DFT results

We ran vdW-DF2 on Au7Cu2In2 (Immm) and found that its theoretical band gap is 0.00 eV. When Ba<sub>2</sub>CdB<sub>2</sub>O<sub>6</sub> (No. 166) (using the Ba<sub>2</sub>MgB<sub>2</sub>O<sub>6</sub> cell parameters) is calculated with PBEsol+SOC, the theoretical band gap is 3.63 eV. We ran DFT (r2SCAN) on niobium monosulfide (No. 187) (+1.5% (0001) biaxial strain) and found that its theoretical band gap is 0.00 eV. We ran DFT-PBEsol on Cd2Zn3S2Te3 (R3m) (+2% biaxial strain in the (0001) plane, other dimensions held) (remark: doubtful: the gap is so narrow that the bands may be crossed or inverted) and found that its theoretical band gap is 0.11 eV. When BeHg<sub>3</sub>SeTe<sub>3</sub> (No. 38) is calculated with HSE12s, the theoretical band gap is 0.63 eV. When C<sub>7</sub>H<sub>3</sub>F<sub>2</sub>As (No. 11) (at a pressure of 4 GPa) is calculated with HSE06+D3, the theoretical band gap is 2.60 eV. When TaNiPt (C2/m) (at 6 GPa) is calculated with TM, the theoretical band gap is 0.00 eV. When SiH<sub>3</sub>F<sub>2</sub>NOS (No. 2) (at a pressure of 0.5 GPa) is calculated with HSE06+D3, the theoretical band gap is 7.16 eV. When UGeSe (No. 139) (uniaxial strain ε = +0.5% along [001]) is calculated with hybrid DFT (HSE06), the theoretical band gap is 0.00 eV. We ran HSEsol on Ba<sub>2</sub>FePbO<sub>6</sub> (No. 123) and found that its theoretical band gap is 0.00 eV. When MnRu<sub>2</sub>Li (No. 225) is calculated with DFT (r2SCAN) (remark: not the ground state; doubtful), the theoretical band gap is 0.00 eV. Measurements on ScVO4 (I41/amd) find an optical gap of 3.49 eV (77 K, lowest band of the luminescence excitation spectrum). We ran hybrid DFT (HSE06) on zircon scandium vanadate and found that its theoretical band gap is 4.24 eV.